Simulation summary

compound, space group, system, theory, result, experiment
rhombohedral gadolinium oxyfluoride, -, -, WC, largest local magnetic moment (spin contribution) 6.905 μB, -
AlMg2CuS4, "I-42m, #121", -, DFT-PBEsol, volume per atom 20.2 Å³/atom, -
TiVS3Se, "P3m1, #156", -, rVV10, formation energy from the elements -1.13 eV/atom, -
perovskite lanthanum scandate, -, "+1.6% (001) biaxial strain, out-of-plane dimension fixed", RS-DDH, calculated VBM–CBM gap 6.27 eV, unstrained LaScO3 (Pnma): band gap = 6.0 eV (onset of optical conductivity)